DFT results

Task: estimate the DFT-PBEsol result for the Cd_In defect (site 2 of 4) in In4Ga2P3Sb3 (Pmm2, orthorhombic) (25% Cd doping).
Answer: lattice parameter along the a axis 4.094 Å, unit-cell parameter b 4.231 Å, cell length c 18.96 Å, mean dopant–neighbour distance over the 4 closest atoms 2.776 Å and change in cell volume per atom -1.630 %

Q: What does PW91 give for Li substituting for Cd in NaCdP (P63mc) (1 in 8) (remark: doubtful)?
A: The total spin magnetic moment of the cell is 0.176 μB and the maximum local spin moment is 0.037 μB.

Q: What does PBE+D3(BJ) give for an ultrathin sheet of ZrTiSe4 (P2/m, monoclinic) (2 layers thick)?
A: The work function is 5.34 eV.

Q: What does PET-OMat-S (machine-learned potential) give for the V_N[0] defect (next to 1 Al, 2 Ga and 1 In) in In2AlGaN4 (Pm, monoclinic) (32-atom host supercell, chemical potentials taken from the elemental phases)?
A: The defect formation energy is 2.45 eV.

Q: What does MACE-MPA-0 (machine-learned potential) give for the Au_Ni defect (site 2 of 3) in Ni3Cu3Al2 (P-4m2, tetragonal) (1 out of 12)?
A: The energy of substitution is 0.56 eV.

Task: estimate the DFT-PBE result for the B_i[0] defect in hcp Au (36-atom host supercell, chemical potentials taken from the elemental phases) (remark: doubtful).
Answer: defect formation energy 1.44 eV

Q: What does vdW-DF-cx give for LaYCl6 (P-6, hexagonal)?
A: The volume per atom is 24.6 Å^3/atom.

Task: estimate the DFT-PBE result for a (001) surface slab of Cr (thickness ≈ 10 Å) (remark: doubtful).
Answer: work function 4.05 eV

Task: estimate the DFT-r2SCAN result for a neutral Hg-on-Te antisite in Hg3S2Te (P3m1) (24-atom cell, from the pure elements) (remark: doubtful: it includes the strain energy of another functional's geometry).
Answer: defect formation energy 1.44 eV

Q: What does DFT-PBEsol give for Ge substituting for As in chalcopyrite MgSiAs2 (I-42d) (1 in 16)?
A: The total spin magnetic moment of the cell is 1 μB and the maximum local spin moment is 0.127 μB.

Q: What does DFT-PBE give for the (010) surface of PdNiSi2 (Pmn21, orthorhombic) (5.4 Å thick)?
A: The surface energy is 1.66 J/m^2.

Task: estimate the DFT-r2SCAN result for the (11-20) surface of CuPt-ordered InAlP2 (R3m) (10.0 Å film).
Answer: calculated Eg (direct) 1.719 eV
Measurements on Al0.5In0.5P (alloy, F-43m) find a smallest direct gap of 2.69 eV (film, 5 K).

Task: estimate the DFT (LDA) result for the (001) surface of Ni3Sn2Sb2 (C2/m, monoclinic) (15.1 Å thick).
Answer: work function 4.43 eV

Q: What does SevenNet-l3i5 (machine-learned potential) give for the (10-10) surface of NbSiC2 (P63mc, hexagonal) (13.8 Å thick)?
A: The surface energy is 1.42 J/m^2.

Task: estimate the DFT-PBE result for Sr4ZrTi3O12 (Im-3m, cubic).
Answer: calculated density 5.048 g/cc, mean nearest-neighbour distance 2.140 Å, lattice parameter along the a axis 7.997 Å, average distance d_avg from Ti to the 6 nearest atoms 1.978 Å and average distance d_avg from Zr to the 6 nearest atoms 2.062 Å

Task: estimate the DFT-PBE result for the H_i[0] defect in Zn2La (Fd-3m, cubic) (supercell size: 24 atoms).
Answer: max. displacement of host atoms 0.189 Å